DFT results

| formula | symmetry | system | lab value | functional | result |
|---|---|---|---|---|---|
| monoclinic Bi1 Sb1 Te3 | P21/m, No. 11 | temperature: 600, bands: hse06, carriers: holes, doping: 19 | - | strained cells' levels (r2SCAN, without spin-orbit coupling) | hole deformation potential 5.0 eV |
| orthorhombic K2 Ni1 P2 | Cmcm, No. 63 | - | - | r2SCAN+rVV10 | net magnetization 0.00 μB per atom |
| rhombohedral Bi1 Te3 Y1 | R-3m, No. 166 | temperature: 600, bands: hse06, carriers: holes, doping: 19 | - | AMSET without the carriers' screening of phonons (r2SCAN's bands fitted to HSE06's, with spin-orbit coupling) | Seebeck coefficient calculated with AMSET at 600 K and a hole concentration of 10¹⁹ cm⁻³ 100 μV K⁻¹; maximum p-type power factor at 600 K from AMSET 5.5 μW/(cm K²); p-type PF_max (AMSET, best axis, 600 K) 8.2 μW/(cm K²); p-type power factor anisotropy at 600 K (AMSET, best-axis peak over worst-axis value at the same doping) 19.6; peak p-type ZT at 600 K with an assumed lattice thermal conductivity 0.28 |
| rhombohedral Sc1 Se2 Tl1 | R-3m, No. 166 | - | - | DFT-HSE06 | calculated band gap 1.03 eV |
| trigonal Hf1 Mo1 S1 Se1 Te2 | P-3m1, No. 164 | temperature: 300, doping: 20 | - | a constant relaxation time in r2SCAN with spin-orbit coupling | Seebeck coefficient at 300 K and an electron concentration of 10²⁰ cm⁻³ in the constant relaxation time approximation -107 μV K⁻¹; thermopower at 300 K for hole doping of 10²⁰ cm⁻³ within the constant scattering time approximation -47 μV K⁻¹ |
| orthorhombic beryllium silicon nitride | Pna21, No. 33 | - | volume 8.36 Å³/atom (diffraction) | DFT-r2SCAN | average volume per atom 8.3 Å3/atom |
| tetragonal palladium(II) oxychloride | I41/amd, No. 141 | - | - | DFT-r2SCAN | ρ 4.97 g/cc; decomposition energy (negative if stable) 26 meV per atom; cohesive energy 3.34 eV per atom |
| trigonal Al1 Sn1 Sr1 | P-3m1, No. 164 | - | - | DFT-r2SCAN | modulus of elasticity in shear 29 GPa; Young modulus 71 GPa |